Calculated properties

Mg2ZnCd2O5 (Imm2) by PBEsol → volume 13.4 Å³ per atom
Ti-Rh-Zn compound TiRhZn (P4mm, no. 99) by HISS → density of states within about 0.2 eV of the Fermi level 0.182 states/eV per atom
D022 InPd3, (110) in-plane biaxial strain of +1% by r2SCAN (remark: without LO-TO splitting) → highest zone-center phonon frequency 194 cm⁻¹
W-Ir-Al compound WIr4Al3 (P4/mmm, no. 123), same cell size and shape as WCu4Al3 by PBEsol → resistivity at 300 K 5.8 μΩ cm
Zr-Ag-Ga compound ZrAgGa2 (P4/mmm, no. 123) by PBEsol → elastic constant C33 178.6 GPa, elastic constant C44 68.52 GPa, Poisson's ratio (Hill average) 0.290, longitudinal speed of sound in a polycrystal 4.864 km/s, transverse speed of sound in a polycrystal 2.646 km/s, elastic Debye temperature 341.2 K
BrIO2Sc2 (C2/m, no. 12) by HSE06+D3(BJ) → volume 20.4 Å³ per atom
Hf-Cd-Ag compound Hf6CdAg5 (Cmm2, no. 35) by r2SCAN → density 12.17 g/cm³, mean distance to the nearest neighbour 2.881 Å, lattice constant a 4.837 Å, lattice constant b 14.52 Å, lattice constant c 6.694 Å, mean distance from the Cd site to its 14 nearest neighbours 3.119 Å
Br3Cl2IIn2Mg2 (Fmmm, no. 69) by PBEsol → volume 28.2 Å³ per atom
Ti-Co-In compound TiCo2In (Fm-3m, no. 225) by WC → calculated band gap 0.00 eV
Mo-W compound Mo4W5 (P-3m1, no. 164) by AM05 → volume 15.5 Å³ per atom
Hf2S5SeZr (Cm, no. 8) by r2SCAN → mean electronic relative permittivity 9.065, long-wavelength refractive index (mean over directions) 3.011
Zr-Co-Bi compound ZrCoBi (F-43m, no. 216) by PBEsol+DMFT → largest lasting moment of a d shell in the paramagnet 0.014 μB, largest instantaneous moment of a d shell 1.352 μB
ZrPtGe (F-43m) by r2SCAN → volume 19.6 Å³ per atom [measured: ZrPtGe (Pnma): volume 16.91 Å³/atom (295 K, diffraction)]
Ti-Ag compound TiAg3 (P63/mmc, no. 194), (0001) in-plane biaxial strain of -2% by MACE-MPA-0 (machine-learned potential) → lowest optical phonon at the zone centre (negative if imaginary) 74.34 cm⁻¹
As6BeGe3Zn2 (C2, no. 5) by PBEsol → volume 21.4 Å³ per atom
AlAsGaSb (R3m, no. 160), -3% equibiaxial strain in (0001), other strain components zero by N12-SX → calculated band gap 0.46 eV